Computed values

With PBE+U, we obtain for EuPt2S2Se in P41212 an a of 7.272 Å and a c lattice constant of 12.29 Å.
Calculations on wurtzite CdTe in P63mc (pressurized to 0.5 GPa) with PET-OMat-S (machine-learned potential) yield an average volume per atom of 35.8 Å3/atom. In experiments on CdTe (F-43m) at ambient pressure, the volume is 34.01 Å³/atom (diffraction).